DFT results

PBE gives NbC/AlN (9 ML)/GaN at −0.5% strain with In in channel monolayer 4 (remark: planes in order from the GaN) an areal carrier density of 12.4 10¹²/cm², a minimum nitride-plane buckling of 0.59 angstrom, a 2DEG depth of 8.07 angstrom and an intersubband spacing of 1.03 eV.
r2SCAN predicts that AgCdSb2O7 in Imma has a volume per atom of 12.4 Å³ per atom.
r2SCAN predicts that cubic zinc difluoride (ZnF2) in #225 has a volume per atom of 10.3 Å³ per atom. Experiment gives ZnF2 (P42/mnm) a volume of 11.56 Å³/atom (diffraction).
PBEsol predicts that MoS2: monolayer MoS2 with 2 C and 1 O added, and 2 S removed, structure 5191a3 has a total energy change from the initial state of -0.77 eV.
r2SCAN predicts that the (010) surface of AcNiGe2 in Pmmn (no spin) has a surface energy σ of 1.03 J/m^2.
r2SCAN+rVV10 gives Ca2Tl3Bi3 in Pmmm a ΔE_f of -0.44 eV/atom.
r2SCAN gives tetragonal GaIrPt2 in #129 a magnetization M of 0.00 μ_B/atom.
r2SCAN+rVV10 gives BaSbO2Cl in P4/nmm a magnetization M of 0.00 μ_B/atom.